First-principles data

KLaZr2O6 [P4/mmm] was studied in GGA-PBEsol, where its mean atomic volume equals 13.9 Å^3/atom.

Within GGA-PBEsol, BiScO3 [Pnma] (-3% uniaxial strain along [100]) is found to have a mean atomic volume of 12.8 Å^3/atom. Experimentally, unstrained BiScO3 (C2) has a volume of 13.73 Å³/atom (diffraction).

Within r²SCAN+rVV10, PdMg4 [Ccce] is found to have a mean atomic volume of 21.6 Å^3/atom.

Co<sub>3</sub>MoNbRu<sub>3</sub> [Pm] was studied in SevenNet-l3i5 (machine-learned potential), where its mean atomic volume equals 13.3 Å^3/atom.